[r²SCAN] orthorhombic ScZr₄Mg (Cmmm, No. 65): lowest optical phonon at the zone centre (negative if imaginary) = 65.32 cm⁻¹
[GGA-PBEsol] α-cristobalite GeO₂ (P4₁2₁2, No. 92), -1.5% biaxial strain in the (100) plane: static dielectric constant = 5.8 [experimental value: unstrained GeO2 (P42/mnm): static permittivity = 14.5 (single crystal, in the basal plane, infrared reflectance)]
[WC] tetragonal YPt₅Te (P4/mmm, No. 123): volume = 18.4 Å³/atom
[rMGGAC] orthorhombic Ca₃SiO (Imma, No. 74) (remark: doubtful: the run may have ended in a false, metastable or unconverged electronic or spin state): theoretical smallest direct gap = 0.757 eV [experimental value: band gap = 0.87 eV (powder, diffuse reflectance)]
[TASK] monoclinic SnPbScI₇ (Cm, No. 8): theoretical band gap = 2.47 eV
[HSE06] orthorhombic GaAl₂P₃ (Immm, No. 71) (remark: without LO-TO splitting): highest zone-center phonon = 304 cm-1
[PET-OMAD-S (machine-learned potential)] Rb2NaCaF6 (Fm-3m), at 12 GPa (remark: without LO-TO splitting): highest zone-center phonon = 573 cm-1
[LDA] InGa4NAs4 (R3m): volume = 20.6 Å³/atom
[rev-vdW-DF2] tetragonal NbZn₂ (I4/mmm, No. 139): volume = 15.3 Å³/atom [experimental value: NbZn2 (P63/mmc): volume = 15.02 Å³/atom (diffraction)]
[evGW@r2SCAN] orthorhombic Sr₃AsSb (Pmmn, No. 59): theoretical smallest direct gap = 1.436 eV
[r²SCAN] monoclinic Zr₂NiSn (P2₁/m, No. 11): mean distance from the Sn site to its 2 nearest neighbours = 2.622 Å
[GGA-PBEsol] monoclinic InAl₃P₂Sb₂ (C2, No. 5), on the lattice of InGa3P2Sb2: theoretical band gap = 1.09 eV
[HSE06] trigonal HgZn₃Se₃Te (P3m1, No. 156) (remark: doubtful: the gap is so narrow that the bands may be inverted): hole mass (harmonic mean over directions) = 0.175 m_e
[GGA-PBEsol] Sr2BiCl (R-3m): lowest optical phonon at the zone centre (negative if imaginary) = 64.49 cm⁻¹
[r2SCAN+D3(BJ)] rhombohedral Mg₃AlGaSe₆ (R3m, No. 160), +1.5% uniaxial strain along [1-100]: volume = 24.2 Å³/atom
[SevenNet-0+D3(BJ) (machine-learned potential)] cubic ScNbO₄ (F4̄3m, No. 216): lowest optical phonon at the zone centre (negative if imaginary) = -67.71 cm⁻¹